At the r2SCAN meta-GGA level, AuCu2 [Immm] shows a calculated band gap Eg of 0.00 eV. In experiments on KZrF5 (P-1), the volume is 13.64 Å³/atom (293 K, diffraction). At the DFT (PBEsol) level, KZrF5 [Immm] shows an average volume per atom of 20.2 Å³ per atom. Experiment gives CdO (Fm-3m) a volume of 12.95 Å³/atom (diffraction). At the SCAN level, CdO (cadmium(II) oxide) [Fm-3m] shows an average volume per atom of 13.0 Å³ per atom. Measurements on Bi2Se2Te (R-3m) find a thermal conductivity of 1.45 W/(m K) (total, n-type) and a thermal conductivity of 1.45 W/(m K) (n-type). According to PET-OMat-S+D3(BJ) (machine-learned potential), tetradymite-type Bi2Se2Te has an average lattice thermal conductivity at 300 K of 1.949 W/(m·K), a κL perpendicular to c at 300 K of 2.494 W/(m·K), a κph ∥ c at 300 K of 0.859 W/(m·K) and a κl,avg (300 K, no isotope scattering) of 1.965 W/(m·K). At the SCAN+rVV10 level, TiSi2C3 [Imm2] shows a ΔHf of -0.21 eV atom⁻¹. According to PBEsol+DMFT, TiZn5 [Cmmm] (on the lattice of HfZn5) has a max. long-lived d moment (PM state) of 0.460 μ_B, a largest equal-time local magnetic moment of any d shell of 1.835 μ_B and a m*/m_band of 1.310. At the r2SCAN meta-GGA level, KRhTe2 [P-3m1] shows a lowest optical phonon frequency at Γ (imaginary shown as negative) of 92.43 1/cm. When unstrained KTaO3 (Pm-3m) is measured, the highest zone-centre phonon is 543 cm⁻¹ (powder, 300 K, infrared reflectivity). At the DFT (PBEsol) level, KTaO3 [Pm-3m] (-1.5% biaxial strain in the (110) plane) (remark: without LO-TO splitting) shows a highest optical phonon frequency at Γ of 589 1/cm. According to DFT (PBEsol), Ta5Ge [Cmmm] (remark: without LO-TO splitting) has a highest optical phonon frequency at Γ of 200 1/cm. According to r2SCAN meta-GGA, Ca2SSe [P4/mmm] (-1.5% biaxial strain in the (001) plane) has a calculated band gap Eg of 2.59 eV. According to r2SCAN meta-GGA, LaGe2TaO8 [I-4] has an electron effective mass of 1.36 m0. At the r2SCAN meta-GGA level, ordered Sn1.5Ge0.5C [Cm] shows an average volume per atom of 19.6 Å³ per atom.